PBE run on GeSiO4 (No. 14) finished: minimum first-shell distance around Si = 1.767 Å, d_max from Si to its first coordination shell = 1.871 Å
PBE run on Fe7Co3Pd3Ni (P4mm), +2.4% biaxial strain in the (001) plane finished: net magnetization = 1.92 μB/atom
MACE-MPA-0 (machine-learned potential) run on CrCuSeTe (No. 156) finished: c11 = 100.2 GPa, c12 = 58.16 GPa, c13 = 60.72 GPa, c33 = 93.19 GPa, c44 = 2.42 GPa
PBEsol run on orthorhombic PdSn, +1% isotropic strain within the (100) plane finished: density of states within about 0.2 eV of the Fermi energy = 0.244 states/eV per atom, average of the two in-plane principal stresses (tension taken as positive) = 1.053 GPa
GLLB-SC run on WMoSe4, nanosheet, biaxially strained in plane by +2% finished: average electron effective mass = 0.35 m0
PBEsol run on VSn2PtS8, sheet, +0.8% biaxial strain in its plane finished: density of states within about 0.2 eV of the Fermi energy = 0.256 states/eV per atom, degree of spin polarisation around EF = 99.42 %, maximum local spin moment = 1.158 μ_B, ΔE vs. the undeformed cell = 1.325 meV/atom, avg. in-plane σ2D (tension > 0) = 0.693 N/m
PBEsol run on LaAl3C3 (No. 194), -1.2% isotropic strain within the (0001) plane finished: calculated band gap = 0.00 eV
PET-OMat-S (machine-learned potential) run on rock-salt lead sulphide, -1.2% axial strain in the [001] direction finished: atomic volume = 26.8 Å3/atom; vs observed: unstrained PbS (Fm-3m): volume = 26.15 Å³/atom (diffraction)
MACE-MPA-0+D3(BJ) (machine-learned potential) run on Bi3Sb5 (No. 160), -0.75% isotropic strain within the (0001) plane finished: atomic volume = 31.7 Å3/atom
r2SCAN run on NiAs-type chromium monoantimonide, spins antiparallel between neighbouring (0001) planes (remark: doubtful) finished: density of states within about 0.2 eV of the Fermi energy = 0.352 states/eV per atom, Fermi-surface average of vF = 3.461 10⁵ m/s
LDA run on Ta2TiCN2 (Amm2) finished: formation energy from the elements = -1.16 eV per atom
PBEsol run on AgCu2Sn (No. 38), +2% isotropic strain within the (100) plane finished: d_max from Ag to its first coordination shell = 3.121 Å, strain perpendicular to the (100) plane = -2.081 %
rVV10 run on WMoSTe3 (P3m1), -2.4% uniaxial strain along [1-100] (remark: doubtful: the gap is so narrow that the bands may be inverted) finished: orientationally averaged effective hole mass (harmonic average) = 1.247 m0
B3LYP run on tantalum(V) oxide (No. 55) finished: calculated lowest direct band-gap energy E_dir = 4.768 eV; vs observed: Ta2O5 (Amm2): band gap = 4.0 eV (powder, diffuse reflectance)
LDA run on Zr2TiGeO8 (No. 8) (remark: doubtful) finished: orientationally averaged effective hole mass (harmonic average) = 7.833 m0
PBE run on Sn4GeS3Te2 (No. 160), -0.5% isotropic strain within the (0001) plane finished: strain perpendicular to the (0001) plane = 0.649 %
revPBE run on Zr10CrSb5 (No. 97) finished: atomic volume = 22.3 Å3/atom
LDA run on open-framework elemental silicon (Si24) (No. 63) finished: atomic volume = 21.2 Å3/atom; vs observed: Si (Fd-3m): volume = 20.02 Å³/atom (diffraction)
PET-OMat-S+D3(BJ) (machine-learned potential) run on Ga2TeSe (P-6m2) finished: c44 = 9.29 GPa
EAM (force field) run on Mg2AuCu3 (R-3m), +1.5% biaxial strain in the (0001) plane finished: ΔE vs. the undeformed cell = 2.721 meV/atom, average of the two in-plane principal stresses (tension taken as positive) = 1.741 GPa
PBE run on CaNiO2 (No. 166) finished: atomic volume = 11.3 Å3/atom
PET-MAD-S 1.6+D3(BJ) (machine-learned potential) run on zinc(II) oxide (No. 216), [111] axis strained by +1.6%, remaining dimensions unchanged finished: ΔE vs. the undeformed cell = 2.164 meV/atom, uniaxial stress (+ tensile, − compressive) = 3.748 GPa
PBE run on Cs2MnNiI6 (No. 164) finished: formation energy from the elements = -0.92 eV per atom
PBEsol run on In4PSb3 (Pmm2) finished: atomic volume = 32.1 Å3/atom